DFT results

GaN, (10-10)-oriented film, about 11 Å thick / DFT-PBE / calculated smallest direct gap 1.490 eV
stishovite (SiO2) (P42/mnm), (100) surface, 6.4 Å film / HSE06@PBE / calculated smallest direct gap 6.500 eV; vs expt.: bulk SiO2 (P42/mnm): optical gap 8.75 eV (single crystal, 290 K, optical absorption threshold)
InGa3P4 (P3m1), (11-20) surface, 5.9 Å film / DFT (r2SCAN) / calculated smallest direct gap 1.397 eV
Al₂CO (11-20) (P-6m2), 10.4 Å film / DFT-PBE / calculated smallest direct gap 2.328 eV
ordered Ge₀.₅Si₀.₅O₂ (110) (C222₁), 15.0 Å film / HSE06@PBE / calculated smallest direct gap 6.208 eV
ordered GaTe₀.₅Se₀.₂₅S₀.₂₅ (Pm) / HSE06@PBE / calculated smallest direct gap 1.178 eV
BrClCuLi (11-20) (P3m1), 5.8 Å film / WC / calculated smallest direct gap 2.490 eV
Cd₂O₄Sn (010) (Pbam), 14.9 Å film / HSE06@PBE / calculated smallest direct gap 1.896 eV
AlAs₂Ga₂Sb (010) (Imm2), 8.3 Å film / hybrid DFT (HSE06) / calculated smallest direct gap 1.709 eV
Hf₂MgO₅ (Cmcm) / PW91 / calculated smallest direct gap 4.859 eV
Ca₂H₆Os (111) (Fm-3m), 16.5 Å film / DFT-PBE / calculated smallest direct gap 2.723 eV
ordered PbTe₀.₅Se₀.₅ (110) (Pmc2₁), 16.1 Å film / DFT (LDA) / calculated smallest direct gap 0.270 eV; vs expt.: bulk PbTe0.5Se0.5 (alloy, Fm-3m): band gap 0.3 eV (300 K, optical gap)
rock-salt AgCl (001) (Fm-3m), 5.4 Å film / HSE03 / calculated smallest direct gap 3.530 eV; vs expt.: bulk AgCl (Fm-3m): smallest direct gap 5.15 eV (single crystal, direct transition at zone centre)
SSeW (R3m), free-standing 2D crystal, 3 layers / PBE+D3(BJ) / calculated smallest direct gap 0.731 eV; vs expt.: SSeW (alloy, P63/mmc): optical gap 1.77 eV (1 layer, micro-photoluminescence peak)
Ga2AlN3 (P3m1), (11-20) surface, 7.9 Å film / DFT (LDA) / calculated smallest direct gap 1.839 eV; vs expt.: Ga2AlN3 (alloy, P63mc): band gap 4.09 eV (film, photoluminescence peak)
rock-salt BrNa (001) (Fm-3m), 6.0 Å film / DFT-PBE / calculated smallest direct gap 4.298 eV; vs expt.: bulk BrNa (NaCl structure, Fm-3m): band gap 7.5 eV (approximate value)